DFT results

When L12 ScPt<sub>3</sub> is calculated with r2SCAN+D4, the mean atomic volume is 15.6 Å^3/atom. In the lab, it shows a volume of 15.50 Å³/atom (diffraction).

We ran rVV10 on Y<sub>2</sub>Mo<sub>4</sub>O<sub>15</sub> in P2<sub>1</sub>/c and found that its mean atomic volume is 16.2 Å^3/atom. As measured, it has a volume of 15.79 Å³/atom (293 K, diffraction).

We ran r2SCAN+rVV10 with independent particles and HSE06's gap, where absorption reaches 1 per μm on chalcopyrite AgInTe<sub>2</sub> (based on the r²SCAN-rVV10 crystal structure) and found that its theoretical optical band gap is 1.09 eV. As measured, it has a band gap of 1.04 eV.

We ran DFT (PBEsol) on MnWO4 in P2/c (remark: of the electrons alone, at long wavelengths) and found that its index of refraction is 3.12 and its optical birefringence is 0.514. In the lab, MnWO4 (P2/c) shows a refractive index of 2.22 (huebnerite, at 589 nm) and a size of the birefringence of 0.13 (hübnerite, single crystal, at 589 nm).

We ran r2SCAN+U on rutile-type CrO<sub>2</sub> and found that its a-axis lattice constant is 4.410 Å and its lattice parameter c is 2.925 Å. In experiments on it, a = 4.41 Å.

We ran G0W0 from HSE06 on δ-Er2S3 in P21/m (on the r2SCAN structure) (remark: 4f levels left out) and found that its theoretical minimum direct energy gap is 3.04 eV. In experiments on it, the band gap is 2.58 eV (monoclinic, single crystal).

We ran PBE0 on L12 TaRh<sub>3</sub> and found that its a-axis lattice constant is 3.850 Å. As measured, it has a = 3.86 Å (L1_2).

When benitoite-type BaTiSi<sub>3</sub>O<sub>9</sub> is calculated with optB86b-vdW, the mean atomic volume is 13.5 Å^3/atom. In experiments on BaTiSi3O9 (P-6c2), the volume is 13.31 Å³/atom (diffraction).

We ran HSEsol on B2 MgAg in Pm-3m and found that its aggregate shear modulus is 32.1 GPa, its polycrystalline elastic modulus E is 83.6 GPa, its polycrystalline Poisson's ratio ν is 0.302, its c<sub>11</sub> is 88.9 GPa, its c<sub>12</sub> is 61.0 GPa and its c<sub>13</sub> is 61.0 GPa. As measured, it has a C11 of 84 GPa (B2, single crystal, 298 K) and a C12 of 56 GPa (B2, single crystal, 298 K).

We ran DFT (r2SCAN) on alpha-BiB3O6 in C2 (on the r2SCAN+rVV10 structure) (remark: of the electrons alone, at long wavelengths) and found that its index of refraction is 1.86 and its optical birefringence is 0.162. In the lab, it shows a refractive index of 1.757 (single crystal, at 1064 nm, least principal value, 298 K).

When LaAl in Cmcm is calculated with PET-OMATPES (a learned potential that was trained on r2SCAN), at its own relaxed structure and not DFT's, the ΔH<sub>f</sub> is -0.45 eV/atom.

When rhombohedral Bi<sub>2</sub>Te<sub>3</sub> is calculated with revPBE (remark: it relaxed far from the starting structure; of the electrons alone, at long wavelengths), the index of refraction is 3.65 and the optical birefringence is 2.47. When it is measured, the refractive index is 9.2.

When rock-salt EuTe is calculated with BLYP, the mean atomic volume is 37.7 Å^3/atom. As measured, it has a volume of 35.68 Å³/atom (diffraction).

We ran DFT-LDA on C-type Lu<sub>2</sub>O<sub>3</sub> and found that its aggregate shear modulus is 75.6 GPa, its polycrystalline elastic modulus E is 198 GPa, its polycrystalline Poisson's ratio ν is 0.310, its c<sub>11</sub> is 258 GPa, its c<sub>12</sub> is 132 GPa and its c<sub>13</sub> is 132 GPa. As measured, it has a shear modulus of 69.31 GPa (Mn2O3 type, polycrystal, 293 K, 96% dense, resonance), a Young's modulus of 204 GPa (powder, sonic resonance) and a Poisson's ratio of 0.287 (polycrystal, 95.7% dense, 293 K, sonic resonance).

We ran optB86b-vdW on Cr5B3 in I4/mcm and found that its mean atomic volume is 9.1 Å^3/atom. Experimentally, Cr5B3 (I4/mcm) has a volume of 9.18 Å³/atom (diffraction).

When EuCdGeS<sub>4</sub> in Ama2 (at the r2SCAN geometry) is calculated with CAM-B3LYP, the theoretical minimum direct energy gap is 5.17 eV. As measured, it has a band gap of 2.5 eV.